Calculated properties

GGA-PBEsol predicts that AgAl3 in P4/mmm (-3% biaxial strain in the (001) plane) (remark: doubtful) has a near-Fermi-level density of states (DOS, window half-width ≈ 0.2 eV) of 0.340 states/eV per atom and a mean Fermi velocity ⟨v_F⟩ of 9.593 10⁵ m/s.

GGA-PBE gives NiPt in Pm-3m (at 1.5 GPa) a near-Fermi-level density of states (DOS, window half-width ≈ 0.2 eV) of 1.665 states/eV per atom and a mean Fermi velocity ⟨v_F⟩ of 3.239 10⁵ m/s.

LDA predicts that Fe3CoPtNi in P3m1 (-2.25% biaxial strain in the (0001) plane) (remark: doubtful) has a near-Fermi-level density of states (DOS, window half-width ≈ 0.2 eV) of 1.155 states/eV per atom and a spin polarisation in the vicinity of the Fermi level of 31.78 %.

GGA-PBE gives L12 Fe3Ga a near-Fermi-level density of states (DOS, window half-width ≈ 0.2 eV) of 0.463 states/eV per atom, a spin polarisation in the vicinity of the Fermi level of -34.55 % and a largest local magnetic moment (spin contribution) of 2.400 μ_B. In the lab, Fe3Ga (Fm-3m) shows an ordered moment of 2.5 μB (for Fe).